First-principles data

Ca$_{4}$LaO(BO$_{3}$)$_{3}$ (No. 8)
functional: BEEF-vdW
compression modulus: 88 GPa

HgIn2Se4 (I-4)
functional: r2SCAN+D4
atomic volume: 29 A^3/atom
expt.: volume 28.00 Å³/atom (diffraction)

SbO$_{2}$ (No. 33)
functional: HSE
computed E$_{g}$^dir: 3.36 eV
expt.: band gap 3.26 eV (powder, UV-vis absorption at room temperature)

β-Ag$_{2}$MoO$_{4}$
functional: revPBE+D3
remark: D3 may have made this false
formation energy from the elements: -1.1 eV/atom
expt.: formation enthalpy -840.6 kJ/mol (298.15 K)